Computed values

β-PbO2 / HISS / cell volume per atom: 13.4 Å³/atom; vs measured: volume 13.88 Å³/atom (diffraction)
Hg4CdSeTe4 in R3m, #160 / PET-OMAD-S (machine-learned potential) / cell volume per atom: 33.4 Å³/atom